Calculated properties

orthorhombic Co4HfZrSi4 (Cmmm, #65) by DFT-PBEsol → length of lattice vector a 5.228 Å, cell length b 9.552 Å, lattice parameter c 5.228 Å, ρ_calc 7.858 g/cc, avg. NN distance r_NN 2.346 Å, shortest Co–neighbor distance in the first coordination shell 2.217 Å
RuNiBi2 (P-3m1) by DFT-PBE → length of lattice vector a 4.160 Å, lattice parameter c 5.500 Å, ρ_calc 11.64 g/cc, avg. NN distance r_NN 2.753 Å, shortest Ru–neighbor distance in the first coordination shell 2.750 Å, longest Ru–neighbour distance in the first coordination sphere 2.778 Å
tetragonal Ru2Sn3 (P-4c2, #116) by DFT-PBEsol → length of lattice vector a 6.161 Å, lattice parameter c 9.896 Å, ρ_calc 9.872 g/cc, avg. NN distance r_NN 2.580 Å [measured: a = 6.178 Å (tetragonal Ru2Sn3 type, 298 K)]
orthorhombic RuSe2 (ruthenium diselenide) (Pnnm, #58), uniaxially strained by -1.6% along [010] by DFT-PBEsol → length of lattice vector a 4.865 Å, cell length b 5.843 Å, lattice parameter c 3.758 Å, ρ_calc 8.053 g/cc, avg. NN distance r_NN 2.419 Å, shortest Ru–neighbor distance in the first coordination shell 2.419 Å [measured: unstrained RuSe2 (pyrite, Pa-3): density = 8.25 g/cm³]
rhombohedral Ca2SiCO6 (R32, #155), biaxially strained by +2.4% in the (0001) plane by DFT-PBE → length of lattice vector a 5.391 Å, lattice parameter c 16.54 Å, ρ_calc 2.588 g/cc, avg. NN distance r_NN 1.629 Å, shortest C–neighbor distance in the first coordination shell 1.309 Å, longest C–neighbour distance in the first coordination sphere 1.309 Å
monoclinic CdZnO2 (Cm, #8), biaxially strained by +0.75% in the (001) plane by DFT-PBE → length of lattice vector a 12.74 Å, cell length b 3.470 Å, lattice parameter c 8.223 Å, ρ_calc 5.936 g/cc, avg. NN distance r_NN 2.075 Å, shortest O–neighbor distance in the first coordination shell 2.006 Å
hexagonal Mo3C2 (P63/mmc, #194) by DFT-r2SCAN → length of lattice vector a 3.095 Å, lattice parameter c 14.69 Å, ρ_calc 8.500 g/cc, avg. NN distance r_NN 2.103 Å [measured: a = 3, c = 14.55 Å (η (hexagonal), annealed at 2000 C, 40 at.% total C, X-ray diffraction)]
InGaTe2 (R-3m) by DFT-PBE → length of lattice vector a 4.297 Å, lattice parameter c 21.20 Å, ρ_calc 6.464 g/cc, avg. NN distance r_NN 3.025 Å
ZrTa2C3 (P21/m), -1% uniaxial strain along [001] by DFT-r2SCAN → length of lattice vector a 5.580 Å, cell length b 3.213 Å, lattice parameter c 7.771 Å, ρ_calc 11.66 g/cc, avg. NN distance r_NN 2.240 Å, shortest Ta–neighbor distance in the first coordination shell 2.223 Å
monoclinic MgCd4O5 (Cm, #8) by DFT-PBEsol → length of lattice vector a 11.62 Å, cell length b 3.480 Å, lattice parameter c 8.601 Å, ρ_calc 6.070 g/cc, avg. NN distance r_NN 2.100 Å, conventional unit cell angle β 119.3 degrees
monoclinic InGaAl4N6 (Cm, #8), biaxially strained by -2% in the (010) plane by DFT-PBE → length of lattice vector a 11.60 Å, cell length b 3.251 Å, lattice parameter c 7.461 Å, ρ_calc 4.596 g/cc, avg. NN distance r_NN 1.906 Å, shortest In–neighbor distance in the first coordination shell 2.080 Å
rhombohedral RuAu4 (R-3m, #166), biaxially strained by +0.75% in the (0001) plane by DFT-PBE → length of lattice vector a 2.894 Å, lattice parameter c 35.64 Å, ρ_calc 17.13 g/cc, avg. NN distance r_NN 2.845 Å, shortest Au–neighbor distance in the first coordination shell 2.812 Å, longest Au–neighbour distance in the first coordination sphere 2.983 Å
orthorhombic GaAlN2 (Pmn21, #31) by DFT (LDA) → length of lattice vector a 3.116 Å, cell length b 10.79 Å, lattice parameter c 5.044 Å, ρ_calc 4.886 g/cc, avg. NN distance r_NN 1.890 Å, shortest distance between gallium and a neighbouring atom 1.914 Å
Cr3Mn3O8 (P-1) by PBE+U → length of lattice vector a 6.015 Å, cell length b 6.050 Å, lattice parameter c 6.076 Å
wurtzite CdSe (P63mc), +2% uniaxial strain along [0001] by DFT-PBEsol → length of lattice vector a 4.281 Å, lattice parameter c 7.171 Å, ρ_calc 5.584 g/cc, avg. NN distance r_NN 2.641 Å, shortest Se–neighbor distance in the first coordination shell 2.641 Å, longest Se–neighbour distance in the first coordination sphere 2.656 Å [measured: unstrained CdSe (P63mc): density = 5.66 g/cm³; unstrained CdSe (hexagonal, point group 6mm, P63mc): a = 4.3 Å (single crystal)]
orthorhombic CdSbSnI (Pmmn, #59) by PBE+D3(BJ) → length of lattice vector a 4.208 Å, cell length b 4.290 Å, lattice parameter c 13.31 Å, ρ_calc 6.635 g/cc, avg. NN distance r_NN 3.066 Å, shortest Sn–neighbor distance in the first coordination shell 3.097 Å
hexagonal La5Pb3 (P63/mcm, #193), biaxially strained by +1.2% in the (0001) plane by DFT-r2SCAN → length of lattice vector a 9.700 Å, lattice parameter c 7.060 Å, ρ_calc 7.597 g/cc, avg. NN distance r_NN 3.353 Å, shortest La–neighbor distance in the first coordination shell 3.311 Å, longest La–neighbour distance in the first coordination sphere 4.249 Å
hexagonal Mg3Mn6Ge5 (P63/m, #176) by DFT-PBE → length of lattice vector a 6.575 Å, lattice parameter c 12.09 Å
TaSi4C3Ge2 (P3m1), at 2 GPa by rVV10 → length of lattice vector a 3.045 Å, lattice parameter c 17.94 Å, ρ_calc 5.469 g/cc, avg. NN distance r_NN 2.092 Å, shortest Ta–neighbor distance in the first coordination shell 2.120 Å, longest Ta–neighbour distance in the first coordination sphere 2.120 Å
quartz-type germanium dioxide by DFT-PBE → length of lattice vector a 5.089 Å, lattice parameter c 5.766 Å, ρ_calc 4.031 g/cc, shortest distance between germanium and a neighbouring atom 1.766 Å [measured: a = 4.986, c = 5.647 Å (hexagonal), density = 4.228 g/cm³ (α-quartz type, 298 K)]
cubic Cs3TlCl6 (Fm-3m, #225) by DFT-PBEsol → length of lattice vector a 11.49 Å, ρ_calc 3.570 g/cc, avg. NN distance r_NN 2.939 Å
BaSrTi2O6 (Fm-3m) by DFT-PBEsol → length of lattice vector a 7.876 Å, ρ_calc 5.665 g/cc, avg. NN distance r_NN 2.132 Å, shortest Ba–neighbor distance in the first coordination shell 2.785 Å, longest Ba–neighbour distance in the first coordination sphere 2.785 Å
L10 CoPt (P4/mmm) by DFT-PBEsol → length of lattice vector a 2.657 Å, lattice parameter c 3.658 Å, ρ_calc 16.33 g/cc, avg. NN distance r_NN 2.622 Å, shortest Pt–neighbor distance in the first coordination shell 2.622 Å, longest Pt–neighbour distance in the first coordination sphere 2.657 Å [measured: a = 2.691, c = 3.684 Å (diffraction); CoPt (phase not stated): density = 15.7 g/cm³ (X-ray density)]
trigonal Cu2PbGeO4 (P-3m1, #164), under 4 GPa by DFT (LDA) → length of lattice vector a 3.259 Å, lattice parameter c 11.63 Å, ρ_calc 7.305 g/cc, avg. NN distance r_NN 1.869 Å, average of the 2 shortest interatomic distances from the Cu site 1.762 Å